Simulation summary

C15 LaPt2 (Fd-3m) by rVV10 → net spin moment 0.00 μB per atom
half-Heusler MnPtSn (F-43m) by GGA-PBEsol → net spin moment 1.18 μB per atom; vs measured: net moment = 1.14 μB/atom